First-principles data

In the lab, Cs2O (R-3m) shows a band gap of 2.0 eV (n-type). According to HSE06, Cs2O (space group Fm-3m) (on the lattice of Rb2O) has a calculated E_gap of 3.1 eV.
At the HSE06 level, MgCdZn2S4 (space group I-42m) shows a calculated E_gap of 3.2 eV.
According to HSEsol, Zn2RuZr3 (space group P4/mmm) has a calculated E_gap of 0.0 eV.
At the r2SCAN level, Zn3C (space group R-3m) shows a calculated E_gap of 0.0 eV.
According to HSE06, InScLuF7 (space group Amm2) has a calculated E_gap of 5.0 eV.
According to PBE0-1/3, NaAuCdS2 (space group P3m1) has a calculated E_gap of 1.1 eV.
According to HSE06, In4Sn (space group C2/m) (-0.75% biaxial strain in the (001) plane) has a calculated E_gap of 0.0 eV.
At the DD-RSH-CAM level, ordered Ba0.5Sr0.5AlGaO4 (space group P-3) (+0.5% biaxial strain in the (0001) plane) shows a calculated E_gap of 7.5 eV.
Experiment gives AgAlS2 (chalcopyrite, I-42d) a band gap of 3.13 eV. At the TASK level, AgAlS2 (space group R-3m) shows a calculated E_gap of 2.9 eV.
According to WC, RhRuFeGe (space group F-43m) has a calculated E_gap of 0.0 eV.
According to r2SCAN, Al2In2NP3 (space group P3m1) has a calculated E_gap of 0.0 eV.
At the r2SCAN+D3(BJ) level, BiAuKCs (space group Ama2) shows a calculated E_gap of 1.2 eV.
According to HSE06, ordered Mg0.2Zn0.8Te (space group I-4) has a calculated E_gap of 2.4 eV.
According to HSE06, Co4MoTa (space group F-43m) (on the lattice of HfMoCo4) has a calculated E_gap of 0.0 eV.
As measured, In0.75Ga0.25P (P63mc) has a band gap of 1.6 eV (nanostructure, 10 K, photoluminescence assigned to band-to-band emission). At the HSE06 level, ordered In0.75Ga0.25P (space group P-43m) shows a calculated E_gap of 1.6 eV.
According to vdW-DF3-opt1, CrVMoWC2 (space group P4mm) (on the lattice of NbMoVCrC2) has a calculated E_gap of 0.0 eV.